HSE run on HfZrMoTiO8 (space group P222), under uniaxial strain of +1.6% in the [010] direction, other dimensions fixed finished: magnetic moment per atom = 0.17 μ_B/atom
HSE run on Cu2FeAlO4 (space group P-3m1) finished: magnetic moment per atom = 0.12 μ_B/atom
GGA-PBEsol run on Mn3PbGe2 (space group P6/mmm) finished: magnetic moment per atom = 0.95 μ_B/atom
r²SCAN run on UMn2Ge2 (space group I4/mmm), (001) plane strained biaxially by +1.2% finished: magnetic moment per atom = 2.07 μ_B/atom; vs experiment: UMn2Ge2 (I4/mmm): net moment 1.2 μB/atom (roughly, at a low temperature, by pulsed-field magnetisation, on a single crystal)
GGA-PBEsol run on CrSnO2 (space group P63/mmc), parallel magnetic moments finished: magnetic moment per atom = 0.75 μ_B/atom
WC run on FeCoSi (space group P63/mmc) finished: magnetic moment per atom = 0.66 μ_B/atom
PBEsol+SOC run on UFe4Si4 (space group I4/m) (remark: not the ground state) finished: magnetic moment per atom = 0.15 μ_B/atom
MGGAC run on Co3PdNi4 (space group C2/m), (100) plane strained biaxially by +2% (remark: doubtful: the run may have ended in a false, metastable or unconverged electronic or spin state) finished: magnetic moment per atom = 1.13 μ_B/atom